Calculated properties

- tetragonal lead calcium hafnium oxide (PbCaHf2O6) (P4/mmm, tetragonal): PBEsol lowest zone-center optical phonon frequency (negative if imaginary) -198.9 1/cm
- cubic Li-Ag-Cd compound LiAg2Cd (Fm-3m, cubic), on the lattice of MgAg2Cd: r²SCAN DOS within ~0.2 eV of EF 0.296 states/eV per atom, Fermi velocity averaged over the Fermi surface 12.13 10⁵ m/s
- orthorhombic Ru-Co compound Ru11Co (Pmm2, orthorhombic): rVV10 DOS within ~0.4 eV of EF 0.987 states/eV per atom, near-EF spin polarization -0.05 %, largest atomic spin magnetic moment 0.753 μB
- rhombohedral Sr-Zr-Pd-Bi compound SrZrPd2Bi2 (R3m, rhombohedral): PBEsol volume 24.8 Å³ per atom
- Nb2AsP (Imm2), -1% uniaxial strain along [100]: PBE maximum distance from As to its first-shell neighbors 2.633 Å, mean transverse strain ε_trans 0.318 %
- cubic ordered Si0.5Ge0.5 (Fm-3m, cubic): PBE volume 18.0 Å³ per atom
- rhombohedral barium germanate (R32, rhombohedral): r2SCAN+rVV10 electron band mass 0.39 m_e
- orthorhombic Ag-Cu-Ni-Pb compound Ag3Cu2NiPb2 (Amm2, orthorhombic), on the lattice of Ag3Cu2NiSn2: PBEsol DOS within ~0.2 eV of EF 0.375 states/eV per atom
- tetragonal Sr-Bi compound Sr2Bi (I4/mmm, tetragonal): PBE volume 40.0 Å³ per atom; vs experimental value: volume = 36.98 Å³/atom (diffraction)
- rhombohedral W-Mo-Co compound W3Mo3Co7 (R3m, rhombohedral): PET-OMat-S (machine-learned potential) heat of formation -0.03 eV per atom
- rhombohedral ordered Sc0.8Al0.2N (R-3m, rhombohedral), +3% biaxial strain in the (0001) plane: LDA volume 10.8 Å³ per atom
- rhombohedral tantalum tungsten carbide (TaWC2) (R-3m, rhombohedral), +1.12% shear strain between [11-20] and [0001]: LDA calculated band gap 0.00 eV
- tetragonal lead strontium zirconium oxide (PbSrZr2O6) (P4mm, tetragonal): LDA (remark: doubtful: it includes the strain energy of another functional's geometry) heat of formation -3.23 eV per atom
- wurtzite aluminum antimonide (P63mc, hexagonal), +2.25% biaxial strain in the (0001) plane: LDA lattice strain Δd/d0 of the (0001) planes -1.054 %
- trigonal ordered MoSe0.5S1.5 (P3m1, trigonal), +1.6% biaxial strain in the (0001) plane, other dimensions held: HSE06@PBE calculated minimum direct band gap 1.540 eV
- orthorhombic titanium vanadium silicide (TiVSi2) (Cmmm, orthorhombic), at 12 GPa: PET-MAD-S 1.6 (machine-learned potential) volume 12.6 Å³ per atom
- orthorhombic tantalum tungsten nitride (Ta3WN4) (Imm2, orthorhombic), +1% biaxial strain in the (010) plane: r²SCAN DOS within ~0.2 eV of EF 0.272 states/eV per atom, E(ε) − E(0) 5.031 meV per atom, average in-plane normal stress (+ tensile, − compressive) 7.538 GPa
- triclinic Na2H4NiSe2O10 (P-1, triclinic), -2% biaxial strain in the (100) plane: PBE (remark: doubtful: the differences between the cells may be largely numerical noise or rounding) hole conductivity effective mass (directional harmonic mean) 7.569 m_e
- monoclinic LaAu3SiAl (P2/m, monoclinic): PBEsol calculated band gap 0.00 eV
- orthorhombic Ge2CO6 (C222, orthorhombic), on the lattice of Si2CO6: r²SCAN (remark: doubtful) hole conductivity effective mass (directional harmonic mean) 3.136 m_e
- trigonal ordered In0.75Ga0.25Se0.75S0.25 (P3m1, trigonal), -1.5% biaxial strain in the (0001) plane: LDA E(ε) − E(0) 3.551 meV per atom, average in-plane normal stress (+ tensile, − compressive) -1.473 GPa
- trigonal beryllium bismuth bromide (Be2BiBr) (P3m1, trigonal), on the lattice of Be2BiI: HSE06 calculated band gap 0.00 eV
- VS2, sheet: LDA lowest zone-center optical phonon frequency (negative if imaginary) 253.2 1/cm
- In7P5As2 (R3m): PET-OMAD-S (machine-learned potential) heat of formation -0.20 eV per atom
- monoclinic Mg4HfSiO8 (C2/m, monoclinic), +2% uniaxial strain along [010]: PBE lattice constant a 10.36 Å, b 6.090 Å, c lattice constant 6.023 Å, volumetric mass density 4.636 g/cm³, average nearest-neighbor distance ⟨dNN⟩ 1.917 Å, shortest O–neighbor distance in the first coordination shell 1.789 Å
- rhombohedral chromium(III) selenide (R-3, rhombohedral), +2.4% biaxial strain in the (0001) plane: PBE lattice strain Δd/d0 of the (0001) planes -1.983 %
- rhombohedral zinc silicon nitride (R3m, rhombohedral): PBEsol hole conductivity effective mass (directional harmonic mean) 0.533 m_e
- AsGa2AlN4 (P-4m2): PET-OMAD-S (machine-learned potential) lowest zone-center optical phonon frequency (negative if imaginary) -170.3 1/cm
- tetragonal lanthanum titanium iron oxide (La2TiFeO6) (P4/mmm, tetragonal), at 5 GPa: PBEsol (remark: doubtful) largest atomic spin magnetic moment 1.323 μB
- trigonal vanadium molybdenum carbide (VMoC) (P3m1, trigonal), +0.5% biaxial strain in the (11-20) plane: optB88-vdW DOS within ~0.2 eV of EF 0.510 states/eV per atom, Fermi velocity averaged over the Fermi surface 4.424 10⁵ m/s
- HfZr2TiO8 (C222): r²SCAN electron band mass 0.94 m_e
- trigonal lanthanum titanium scandium oxide (LaTiSc2O6) (P-3m1, trigonal): SevenNet-0 (machine-learned potential) lowest zone-center optical phonon frequency (negative if imaginary) -135.1 1/cm